Simulation summary

We ran PBE0@PBE on MgZn3O4 (space group Cm) and found that its calculated min. direct gap is 3.851 eV. Experimentally, MgZn3O4 (alloy, P63mc) has a band gap of 3.83 eV (film, optical absorption).
When the point defect W_Ru^0 (site 2 of 2) in ordered W0.5Mo0.5Ru3 (space group P-6m2, #187) (24-atom simulation cell) is calculated with DFT-PBEsol, the electronic density of states near the Fermi level (within about 0.4 eV) is 0.886 states/eV per atom.
We ran PBE+D3(BJ) on a sheet of CaCdI4 (space group P2/m, #10) (1L) and found that its effective mass of electrons is 0.44 m_e.
When a (10-10)-oriented aluminum nitride surface (thickness t = 13.5 Å) is calculated with HSE06@PBE, the calculated energy gap is 3.91 eV. In the lab, bulk AlN (2H, P63mc) shows a band gap of 6.2 eV (300 K).
When the point defect Bi_Fe^0 in rhombohedral bismuth ferrite (space group R3c, #161) (30-atom simulation cell) is calculated with HSEsol, the calculated maximum gap around the Fermi energy is 2.270 eV, the calculated E_LUMO − E_HOMO is 2.270 eV, the total spin moment per cell is 1 μB and the largest atomic spin magnetic moment is 3.912 μB.
We ran DFT-PBEsol on PdIr3Co6 (space group Pm, #6) and found that its average bond length from Ir to its 12 closest atoms is 2.600 Å and its average bond length from Pd to its 12 closest atoms is 2.615 Å.
We ran DFT-PBE on the (010) surface of NbW (space group Cmme) (4.6 Å film) and found that its electronic density of states near the Fermi level (within about 0.2 eV) is 1.202 states/eV per atom.
When the point defect V_Zr^0 in zirconium dioxide (space group Pca21, #29) (24-atom simulation cell) is calculated with DFT (r2SCAN), the calculated maximum gap around the Fermi energy is 2.905 eV and the calculated E_LUMO − E_HOMO is 0.208 eV. Experimentally, undoped ZrO2 (phase not stated) has a band gap of 5.8 eV (indirect).
We ran DFT (LDA) on a sheet of cerium tritelluride (space group Cmcm, #63) (1L) (remark: doubtful) and found that its electronic density of states near the Fermi level (within about 0.2 eV) is 2.756 states/eV per atom.
When a (010)-oriented TiTaNbC3 surface (space group Imm2, #44) (thickness t = 8.8 Å) is calculated with DFT (r2SCAN), the electronic density of states near the Fermi level (within about 0.2 eV) is 0.223 states/eV per atom.
We ran DFT-PBE on a (100)-oriented AuIn2 surface (space group P4/nmm, #129) (thickness t = 7.1 Å) and found that its electronic density of states near the Fermi level (within about 0.2 eV) is 0.437 states/eV per atom.
When a sheet of PbSnO2 (space group P21/m) (2 layers) is calculated with DFT-PBEsol, the IP is 4.09 eV.
When a sheet of BiSb3S3Te3 (space group Cm) (2 layers) is calculated with revPBE+D3(BJ) (remark: doubtful), the EA is 5.45 eV.
We ran revPBE on a (111)-oriented fcc ruthenium surface (thickness t = 13.0 Å) and found that its WF is 4.83 eV. When Ru (hcp, P63/mmc) is measured, the work function is 4.71 eV (298 K).
We ran r2SCAN+D3(BJ) on a neutral Cl vacancy (next to 1 Cd and 2 Zn) in Zn3CdCl8 (space group R-3m) (24-atom cell) and found that its average displacement of first-nearest-neighbor atoms away from the defect site is -0.123 Å and its largest atomic shift in the host crystal is 1.179 Å.
When a (010)-oriented KNa2Cl3 surface (space group Immm, #71) (thickness t = 14.8 Å) is calculated with hybrid DFT (HSE06), the EA is 1.18 eV.
When a (111) film of CaF2 (about 13 Å thick) is calculated with DFT-PBEsol, the EA is 1.43 eV.
We ran DFT-PBEsol on a (111)-oriented PdMg3 surface (space group Pm-3m, #221) (thickness t = 12.0 Å) and found that its ⟨dNN⟩ is 2.838 Å, its extent of the slab's atomic coordinates along the surface normal is 9.749 Å and its min. internuclear distance is 2.728 Å.
When a sheet of aluminium chloride (space group C2/m, #12) (3-layer) is calculated with PBE+D3(BJ), the EA is 2.52 eV.
When Si2CGe (space group P3m1, #156) is calculated with LAK, the electronic density of states near the Fermi level (within about 0.4 eV) is 0.152 states/eV per atom.
When a sheet of ordered InTe0.25Se0.25S0.5 is calculated with HSE06@PBE (remark: doubtful), the IP is 6.38 eV.
We ran r2SCAN+rVV10 on YScNb2O8 (space group P2) (remark: doubtful: it includes the strain energy of another functional's geometry) and found that its formation energy per atom is -3.38 eV/atom.
When a sheet of ordered GaSe0.5S0.5 (space group P-3m1, #164) (1L) is calculated with HSE06@PBE, the calculated energy gap is 3.14 eV.
When the point defect V_O^0 (4-fold site) in CoPt3O6 (space group Cmmm, #65) (30-atom simulation cell) is calculated with DFT-PBEsol (remark: not the ground state), the total spin moment per cell is 9 μB and the largest atomic spin magnetic moment is 2.539 μB.
When the point defect O_N (site 3 of 4) in GeSi2N4 (space group R3m, #160) (substituted fraction x = 1/16) is calculated with MS2 (remark: doubtful: it includes the strain energy of another functional's geometry), the substitution energy E_sub is -0.15 eV.
We ran DFT (r2SCAN) on the point defect V_Al^0 in MoAlB MAB phase (vs. pure elements, 30 atoms/cell) and found that its formation energy is 1.52 eV.
We ran rev-vdW-DF2 on WAsBr (space group P63mc, #186) and found that its cell volume per atom is 20.8 Å^3/atom.
When a (100)-oriented Hf2CSi surface (space group Pmn21, #31) (thickness t = 6.4 Å) is calculated with DFT (r2SCAN) (remark: doubtful: it includes the strain energy of another functional's geometry), the specific surface energy is 2.04 J/m^2.
When ordered Sn0.5Ge1.5SiN4 (space group Pm, #6) is calculated with DFT-PBEsol, the lattice constant a is 7.868 Å, the cell parameter along the b axis is 3.076 Å and the cell parameter along the c axis is 7.986 Å.
We ran LDA (VWN) on ordered In0.5Ga0.5S0.5Se0.5 (space group R3m, #160) and found that its calculated min. direct gap is 0.339 eV.
When ordered Na0.5Li0.5LaTi2O6 (space group I4/mmm, #139) is calculated with DFT-PBE (remark: doubtful: it includes the strain energy of another functional's geometry), the formation energy per atom is -2.99 eV/atom.
When PtCu2Al6 (space group P-3m1, #164) is calculated with DFT-PBE, the electronic density of states near the Fermi level (within about 0.4 eV) is 0.302 states/eV per atom.